First-principles data

copper tetracyanonickelate (Cmmm) was studied in r2SCAN, where its density ρ equals 2.20 g/cm^3, its E_hull (compound itself excluded from the hull) equals 399 meV atom⁻¹ and its E_coh equals 5.43 eV/atom. Within PBE, antiperovskite Cr3SnN is found to have a mean atomic volume of 12.4 Å3/atom. In the lab, CrSb (P63/mmc) shows a formation enthalpy of -5.999 kJ/mol (powder, 298 K, high-temperature direct synthesis calorimetry). CrSb (P4/nmm) was studied in r2SCAN, where its E_f equals 0.02 eV/atom. TlAgV2O6 (C2/c) was studied in HSE06, where its computed band gap equals 3.57 eV.